We ran r2SCAN on Mg2Cu2SnSb [P-4m2] (1 + 1 superlattice) and found that its cell volume per atom is 19.6 Å³/atom.

We ran SevenNet-0+D3(BJ) (machine-learned potential) on KLaTi2O6 [Pmm2] and found that its formation energy per atom is -3.18 eV atom⁻¹.

When Ti2Zr2SiGe [Amm2] (1 + 1 superlattice) is calculated with LDA, the density of states N(E) averaged over approximately EF ± 0.4 eV is 1.125 states/eV per atom.

When Cs2SnGeBr6 [P4/mmm] (1 + 1 superlattice) is calculated with LAK, the me* is 0.15 m_e.

We ran PET-OMat-S+D3(BJ) (machine-learned potential) on a sheet of InSe (two layers, parallel, Se over Se) and found that its adhesion energy between the two layers is 0.185 J/m².

When a freestanding sheet of In2SeS (two layers, parallel, Se over S) is calculated with PBE+D2, the computed electronic band gap is 1.31 eV.

We ran PET-OMat-S (machine-learned potential) on NbWMo2C2Si2 [P3m1] (1 + 1 superlattice) and found that its stiffness matrix element C44 is 168.7 GPa, its Poisson's ratio νH in the Hill approximation is 0.291, its longitudinal wave velocity of the polycrystalline aggregate is 6.662 km/s, its transverse elastic wave velocity in the polycrystal is 3.619 km/s and its θD^el is 512.1 K.

In the lab, FeS2 (Pnnm) shows a = 4.447, b = 5.429, c = 3.385 Å (marcasite, single crystal, 160 K, Pnnm setting, single-crystal X-ray diffraction, on the paper's own axes) and a density of 4.89 g/cm³ (marcasite, specific gravity). When marcasite FeS2 [Pnnm] is calculated with PBEsol, the a is 4.370 Å, the cell parameter along the b axis is 5.338 Å, the cell parameter along the c axis is 3.347 Å, the mass density is 5.103 g/cm³, the ⟨dNN⟩ is 2.195 Å and the average distance between S and its 4 nearest neighbours is 2.216 Å.